DFT results

| compound | symmetry | case | experiment | theory | remark | V/N [Å3/atom] |
|---|---|---|---|---|---|---|
| Ca2AgBiO4 (calcium silver bismuth oxide) | Pmc21 | - | - | DFT-PBEsol | - | 14 |
| CaAl2HfO6 (calcium aluminum hafnium oxide) | R32 | - | - | DFT (r2SCAN) | - | 10 |
| KBr | Pm-3m | at 2 GPa | KBr (Fm-3m) at ambient pressure: volume = 35.94 Å³/atom (diffraction) | PET-MAD-S 1.6 (machine-learned potential) | - | 29 |
| SnSiO4 | P21 | - | - | SevenNet-0 (machine-learned potential) | - | 17 |
| Cd2FeSiO5 | P4/nmm | - | - | PBE+U | - | 13 |
| trigonal Se | P3221 | +1% biaxial strain in the (0001) plane | unstrained Se (P3221): volume = 27.10 Å³/atom (diffraction) | MACE-MPA-0+D3(BJ) (machine-learned potential) | doubtful: it relaxed to a cell whose proportions differ from the given one's by over 8% | 29 |
| Cd-Tl compound Cd3Tl | R-3m | - | - | DFT-PBE | - | 25 |
| Hf2ZrTiS8 (hafnium zirconium titanium sulfide) | P2/m | - | - | r2SCAN+rVV10 | - | 22 |
| TaCrAlC (tantalum chromium aluminum carbide) | P-3m1 | at 15 GPa | - | DFT (r2SCAN) | - | 12 |
| Pt-Ni-Ga compound PtNi3Ga4 | R3 | +1% isotropic strain within the (0001) plane | - | DFT-PBE | - | 14 |
| CoNiGeSi | P21 | +2% [010] uniaxial strain | - | PET-MAD-S 1.6 (machine-learned potential) | - | 12 |
| Pd-Al compound PdAl4 | Ccce | - | - | PET-OMat-S (machine-learned potential) | - | 18 |
| Nb4Ga3Al | Pmmm | - | - | DFT-PBEsol | - | 16 |
| BaSrZrPbO6 | F-43m | - | - | DFT (r2SCAN) | - | 15 |
| anatase HfO2 | I41/amd | +0.5% biaxial strain in the (001) plane | unstrained HfO2 (P21/c): volume = 11.53 Å³/atom (diffraction) | MACE-MPA-0+D3(BJ) (machine-learned potential) | - | 14 |
| rock-salt BaS | Fm-3m | +0.5% biaxial strain in the (001) plane | unstrained BaS (Fm-3m): volume = 32.58 Å³/atom (diffraction) | WC | - | 32 |
| HfTiO4 | Pmma | Pmma order with 0% unlike pairs | - | PET-OMAD-S (machine-learned potential) | - | 18 |
| In6AlP4As3 | R3m | - | - | DFT-PBEsol | - | 26 |
| GeSi3C4 | P3m1 | - | - | DFT (LDA) | - | 10 |
| GeSi2 | C2/m | - | - | GFN1-xTB (tight binding) | - | 23 |
| bromargyrite (silver bromide) | - | - | volume = 24.07 Å³/atom (diffraction) | PET-MAD-S 1.6 (machine-learned potential) | - | 24 |
| W2SeTe3 | P3m1 | -3% [1-100] uniaxial strain | - | rev-vdW-DF2 | - | 24 |
| HgZnSnSe2S2 | C2 | - | - | PET-OMAD-S (machine-learned potential) | - | 25 |
| Rb2AgInCl6 double perovskite | - | -0.5% isotropic strain within the (001) plane | - | DFT-PBEsol | - | 27 |